* AlFe (space group No. 74): r²SCAN max. atomic moment 2.38 Bohr magnetons, magnetic polarization J 0.00 T, magnitude of the spin polarisation of the Fermi-level density of states 0.00 %, lowest energy among non-FM spin configurations, referenced to FM -41.9 meV per magnetic atom [observed: AlFe (Pm-3m): ordered moment 0 μB (for Fe)]
* Ba35GdGe16O4 (space group Pm): r²SCAN max. atomic moment 7.22 Bohr magnetons, magnetic polarization J 0.00 T, lowest energy among non-FM spin configurations, referenced to FM -2 meV per magnetic atom